r2SCAN meta-GGA predicts that the (11-20) surface of nickeline (NiAs) in P63/mmc (no spin) has a work function of 4.96 eV. r2SCAN meta-GGA gives Y15WPt16P16 in Fmm2, orthorhombic a formation energy of -1.40 eV/atom. DFT (PBEsol) predicts that a (0 0 1)-oriented Pt5AgSi surface in P4/mmm, tetragonal has a surface energy of 1.74 J/m2. r2SCANh gives ordered Hg0.25Zn0.75S in Pmn21, orthorhombic a calculated least direct gap of 2.39 eV, a calculated band gap with spin-orbit coupling of 2.39 eV, a density of 5.20 g/cm³ and an energy above competing phases of 14 meV/atom. r2SCAN meta-GGA gives a (3 1 1)-oriented half-Heusler TiPdSn surface (remark: may be polar) a surface energy of 1.66 J/m2. r2SCAN meta-GGA gives a (1 0 -3)-oriented MnFe4Ga surface in P-1, triclinic a work function of 4.61 eV. r2SCAN meta-GGA gives Sr15CuGe16O48 in I4mm a formation energy of -2.35 eV/atom. r2SCAN meta-GGA gives LaRuGa2 in Cmcm, orthorhombic a formation energy of -0.59 eV/atom. r2SCAN with independent particles and HSE06's gap, where absorption reaches 1 per μm predicts that MgBeSe2 in I-42d, tetragonal (gap: HSE06, wavelength: 589, thickness: 500) (remark: 0.59 eV above the gap) has a photon energy at which absorption reaches 1 per μm of 4.23 eV. r2SCAN meta-GGA gives a (0 1 0)-oriented double perovskite Sr2ZnWO6 surface in P21/c, monoclinic a surface energy of 1.01 J/m2. r2SCAN meta-GGA predicts that a neutral vacant S site in RbMgAuS2 in Cmme, orthorhombic has a change of the net moment by a vacancy of 0.00 μB. RPBE predicts that a (0 1 0)-oriented NiOsO4 surface in Cmmm, orthorhombic has an adsorption energy of OH by RPBE of 1.41 eV, an adsorption energy of OOH by RPBE of 4.20 eV and an adsorption energy of OH less that of OOH by RPBE of -2.796 eV. r2SCAN meta-GGA predicts that CdGeO3 in C2/c, monoclinic has a density of 5.94 g/cm³, an energy above competing phases of 5 meV/atom and a cohesive energy of 4.33 eV/atom. In experiments on CdGeO3 (C2/c), the density is 5.7 g/cm³ (diopside type, direct density measurement). r2SCAN meta-GGA gives ErCo2Si2 in I4/mmm, tetragonal a bulk modulus of 164 GPa. r2SCAN meta-GGA predicts that CaMn4Al8 in I4/mmm, tetragonal has a largest atomic moment of 3.09 μB, a magnetisation of 0.00 T, a size of the spin polarisation at Fermi level of 0.00 % and a lead of parallel spins over the best other order of -18 meV per magnetic atom. DD-RSH-CAM gives Er2ZnS4 in Pnma, orthorhombic (remark: 4f levels left out) a calculated band gap of 3.85 eV. r2SCAN meta-GGA predicts that CaGd2BeO5 in Pna21 has a density of 7.10 g/cm³, an energy above competing phases of 8 meV/atom and a cohesive energy of 6.56 eV/atom. r2SCAN meta-GGA predicts that YSi2 in Cmcm, orthorhombic has a volume of 20.2 Å³/atom. Experiment gives YSi2 (P6/mmm) a volume of 17.71 Å³/atom (diffraction). r2SCAN meta-GGA predicts that Nb3GeC in Cmcm, orthorhombic has a density of 8.17 g/cm³, an energy above competing phases of -16 meV/atom, a cohesive energy of 6.79 eV/atom and a states at Fermi level of 0.45 per eV per atom. rev-vdW-DF2 gives rhombohedral perovskite BiAlO3 a formation energy of -2.26 eV/atom. r2SCAN+U gives Mn2Mo3O8 in P63mc a volume of 11.5 Å³/atom. Experiment gives Mn2Mo3O8 (P63mc) a volume of 11.50 Å³/atom (diffraction). r2SCAN meta-GGA gives Y2MgO in R-3m, rhombohedral an energy of the cheapest swap of two unlike atoms of 1.14 eV. r2SCAN meta-GGA gives the (100) surface of La2WN3 in C2/m a work function of 1.71 eV. r2SCAN meta-GGA gives hexagonal MnPtGa a bulk modulus of 150 GPa.